Computed values

Within GGA-PBE, Ge1 In1 Sc1 Te4 (I-4m2) is found to have a calculated density of 5.716 g/cm3, a mean nearest-neighbour distance of 2.950 Å, a lattice constant a of 5.960 Å, a unit-cell edge length c of 12.15 Å and an average distance from the In site to its 6 nearest neighbors of 3.028 Å.
Within PBE+D3(BJ), MgCuO2 (P4mm) is found to have a calculated density of 4.964 g/cm3, a mean nearest-neighbour distance of 1.995 Å, a lattice constant a of 3.756 Å, a unit-cell edge length c of 2.842 Å and an average distance from the Cu site to its 4 nearest neighbors of 1.878 Å.
Hg8 Pd1 V3 (P4/mmm) was studied in GGA-PBE, where its calculated density equals 12.81 g/cm3, its mean nearest-neighbour distance equals 2.996 Å, its lattice constant a equals 4.332 Å, its unit-cell edge length c equals 12.88 Å and its average distance from the Hg site to its 12 nearest neighbors equals 3.065 Å.
Within GGA-PBE, ZnGeP2 (Pna21) is found to have a calculated density of 4.034 g/cm3, a mean nearest-neighbour distance of 2.358 Å, a lattice constant a of 6.666 Å, a lattice constant b of 7.755 Å, a unit-cell edge length c of 6.369 Å and an average distance from the P site to its 4 nearest neighbors of 2.374 Å. When ZnGeP2 (chalcopyrite, I-42d) is measured, the density is 4.17 g/cm³.
Se (Pm-3m) was studied in PBE+D3(BJ), where its calculated density equals 6.032 g/cm3, its mean nearest-neighbour distance equals 2.791 Å, its lattice constant a equals 2.791 Å and its minimum Se–neighbor distance d_min equals 2.791 Å. In the lab, Se (phase not stated) shows a density of 4.81 g/cm³ (printed as specific gravity).
Al2 Ga1 N3 (P3m1) was studied in GGA-PBEsol, where its calculated density equals 4.261 g/cm3, its mean nearest-neighbour distance equals 1.906 Å, its lattice constant a equals 3.136 Å, its unit-cell edge length c equals 15.17 Å and its average distance from the Al site to its 4 nearest neighbors equals 1.902 Å.
Ge2 S5 Sb2 (Cm) was studied in r²SCAN, where its calculated density equals 4.068 g/cm3, its mean nearest-neighbour distance equals 2.452 Å, its lattice constant a equals 12.66 Å, its lattice constant b equals 5.482 Å, its unit-cell edge length c equals 8.946 Å and its cell angle beta (conventional cell) equals 133.8 °.
Within GGA-PBE, Ag1 Cu1 In2 S4 (I-4) is found to have a calculated density of 4.683 g/cm3, a lattice constant a of 5.722 Å, a unit-cell edge length c of 11.46 Å and an average distance from the In site to its 4 nearest neighbors of 2.518 Å.
Within GGA-PBEsol, NiTiO3 (R3c) is found to have a calculated density of 5.249 g/cm3, a mean nearest-neighbour distance of 1.896 Å, a lattice constant a of 4.944 Å, a unit-cell edge length c of 13.86 Å and an average distance from the Ni site to its 6 nearest neighbors of 2.025 Å. In experiments on NiTiO3 (R-3), the density is 5.08 g/cm³. In experiments on NiTiO3 (R3c), a = 5.021, c = 13.84 Å (film, high-resolution X-ray diffraction).
AlAgCu (Imma) was studied in GGA-PBEsol, where its calculated density equals 7.192 g/cm3, its mean nearest-neighbour distance equals 2.598 Å, its lattice constant a equals 4.879 Å, its lattice constant b equals 5.306 Å, its unit-cell edge length c equals 7.077 Å and its average distance from the Al site to its 16 nearest neighbors equals 3.005 Å.
inverse perovskite Ca3SnO was studied in r²SCAN, where its calculated density equals 3.787 g/cm3, its mean nearest-neighbour distance equals 2.608 Å, its lattice constant a equals 4.817 Å and its average distance from the Sn site to its 12 nearest neighbors equals 3.406 Å. In the lab, Ca3SnO (Pm-3m) shows a = 4.83 Å (cubic antiperovskite).
C1 Na6 S1 (P-6m2) was studied in GGA-PBEsol, where its calculated density equals 1.786 g/cm3, its mean nearest-neighbour distance equals 2.643 Å, its lattice constant a equals 4.777 Å, its unit-cell edge length c equals 8.563 Å and its average distance from the S site to its 11 nearest neighbors equals 3.077 Å.
Within GGA-PBE, N1 Ta1 (P63/mmc) is found to have a calculated density of 14.79 g/cm3, a mean nearest-neighbour distance of 2.230 Å, a lattice constant a of 2.936 Å, a unit-cell edge length c of 11.73 Å and an average distance from the Ta site to its 6 nearest neighbors of 2.241 Å. When N1 Ta1 (phase not stated) is measured, the density is 14.1 g/cm³ (X-ray density).
Within r²SCAN, Al1 Nb1 O6 Sr2 (P4/mmm) is found to have a calculated density of 5.395 g/cm3, a mean nearest-neighbour distance of 2.083 Å, a lattice constant a of 3.931 Å, a unit-cell edge length c of 7.791 Å and an average distance from the Al site to its 6 nearest neighbors of 1.957 Å.
Within GGA-PBE, PbTa2O6 (R3) is found to have a calculated density of 8.720 g/cm3, a mean nearest-neighbour distance of 2.037 Å, a lattice constant a of 10.70 Å, a unit-cell edge length c of 11.50 Å and an average distance from the Ta site to its 6 nearest neighbors of 2.002 Å.
Within r2SCAN+D3(BJ), Mo1 Se2 Te2 Ti1 (P3m1) is found to have a calculated density of 6.466 g/cm3, a mean nearest-neighbour distance of 2.610 Å, a lattice constant a of 3.508 Å, a unit-cell edge length c of 13.42 Å and an average distance from the Ti site to its 6 nearest neighbors of 2.648 Å.
Ni1 Ru7 (Im-3m) was studied in GGA-PBEsol, where its calculated density equals 11.89 g/cm3, its mean nearest-neighbour distance equals 2.590 Å, its lattice constant a equals 5.982 Å and its average distance from the Ni site to its 8 nearest neighbors equals 2.590 Å.
Within r²SCAN, Al1 B1 N1 Sb1 (P3m1) is found to have a calculated density of 4.960 g/cm3, a mean nearest-neighbour distance of 1.857 Å, a lattice constant a of 3.412 Å, a unit-cell edge length c of 5.764 Å and an average distance from the Sb site to its 3 nearest neighbors of 2.226 Å.
TaTiGeSi3 (C2) was studied in GGA-PBE, where its calculated density equals 7.179 g/cm3, its mean nearest-neighbour distance equals 2.575 Å, its lattice constant a equals 4.865 Å, its lattice constant b equals 8.422 Å, its unit-cell edge length c equals 4.985 Å and its cell angle beta (conventional cell) equals 119.1 °.
Cd1 Mn1 Te2 (P4/mmm) was studied in GGA-PBE (remark: not the ground state), where its calculated density equals 6.606 g/cm3, its mean nearest-neighbour distance equals 2.976 Å, its lattice constant a equals 4.209 Å, its unit-cell edge length c equals 5.995 Å and its minimum Cd–neighbor distance d_min equals 2.976 Å.
Ir3 La1 Si2 (P6/mmm) was studied in GGA-PBE, where its calculated density equals 12.52 g/cm3, its mean nearest-neighbour distance equals 2.598 Å, its lattice constant a equals 5.658 Å, its unit-cell edge length c equals 3.692 Å and its average distance from the Ir site to its 4 nearest neighbors equals 2.465 Å.
F1 In1 (Fm-3m) was studied in r2SCAN+rVV10, where its calculated density equals 5.524 g/cm3, its mean nearest-neighbour distance equals 2.720 Å, its lattice constant a equals 5.439 Å and its average distance from the In site to its 6 nearest neighbors equals 2.720 Å.
Within r²SCAN, I1 Pd1 Pt1 Sb1 (P3m1) is found to have a calculated density of 9.903 g/cm3, a mean nearest-neighbour distance of 2.785 Å, a lattice constant a of 4.106 Å and an average distance from the Sb site to its 6 nearest neighbors of 2.739 Å.
La1 O3 Sc1 (R-3c) was studied in GGA-PBEsol, where its calculated density equals 5.889 g/cm3, its mean nearest-neighbour distance equals 2.134 Å, its lattice constant a equals 5.740 Å, its unit-cell edge length c equals 13.75 Å and its average distance from the Sc site to its 6 nearest neighbors equals 2.083 Å. Experimentally, La1 O3 Sc1 (perovskite, Pnma) has a density of 5.786 g/cm³ (from unit-cell volume).